Computed values

Formula; Space group; System; Theory; Result; observed
rhombohedral Ba2CuO2Br; #166; -; HSE06 hybrid DFT; atomic volume 26.1 A^3/atom; volume 25.94 Å³/atom (diffraction)
orthorhombic BeRh2O4; #62; temperature: 300; Boltzmann equation in PBEsol; "average phonon thermal conductivity at 300 K from Boltzmann transport with the PBEsol functional 65.01 W/(m K); lowest directional κ_L at 300 K from the PBEsol phonon Boltzmann transport equation 61.67 W/(m K); PBEsol-BTE phonon thermal conductivity anisotropy factor (maximum/minimum) at T = 300 K 1.15; mean frequency-normalised phonon broadening at 300 K from Boltzmann transport with the PBEsol functional 0.30 %; fraction of lattice thermal conductivity due to wave-like tunneling at 300 K from the Boltzmann transport equation with PBEsol 1.00 %"; -
orthorhombic K2CuNbS4; #70; -; HSEsol, of the electrons alone, at long wavelengths; "birefringence δ 0.347; refractive index 2.036"; -
monoclinic Ba3Si4P6; #11; -; r2SCAN+rVV10; incompressibility 58 GPa; -
orthorhombic CaNb2O4; #57; -; G0W0 with spin-orbit coupling; calculated bandgap energy 2.09 eV; -
rhombohedral Cu6MoO8; #148; -; r2SCAN+U; heat of formation -0.97 eV atom⁻¹; -
monoclinic AgZnGaSe3; #8; -; an optimally tuned hybrid (PBE-based, with a spin-orbit correction); offset of the lowest direct gap above the band gap, calculated with the optimally tuned hybrid 0.00 eV; -
hexagonal MoRh5; #189; -; r2SCAN meta-GGA; "ρ 12.14 g/cc; energy above the convex hull of competing phases 16 meV atom⁻¹; atomisation energy per atom 5.64 eV atom⁻¹; total DOS at the Fermi energy 1.06 per eV per atom"; -
Cu2GaBSe4; I-4; -; HSE06 hybrid DFT; net spin moment 0.00 μB/atom; -
TlPdF6; P-1; -; HSE06 with independent particles; "electronic contribution to the relative permittivity from HSE06 bands at the independent-particle level 3.06; absorption coefficient α at λ = 193 nm from the HSE06 band structure 56.16 per μm"; -
Mg(OH)F; Pnma; -; r2SCAN's bands fitted to HSE06's (with spin-orbit coupling); E_g used (HSE06+SOC) 6.84 eV; -
cubic Sr4SiP4; #218; -; HSE06 hybrid DFT; calculated bandgap energy 2.00 eV; -
monoclinic Rb2CN2 (rubidium carbodiimide); #12; -; HSE06 hybrid DFT; calculated bandgap energy 4.23 eV; -
tetragonal AgMg2AlTe4; #82; -; G0W0 from r2SCAN (with r2SCAN's spin-orbit coupling added); "calculated smallest direct gap from G0W0 with spin-orbit coupling 2.84 eV; calculated ΔE_g (direct minus fundamental, SOC-corrected G0W0) 0.00 eV"; -
(0001)-oriented rhombohedral TlBS2 surface; #167; -; r2SCAN+rVV10; surface energy per unit area 0.25 J m-2; -
orthorhombic SnGeO4; #65; -; HSE06 hybrid DFT; calculated bandgap energy 3.05 eV; -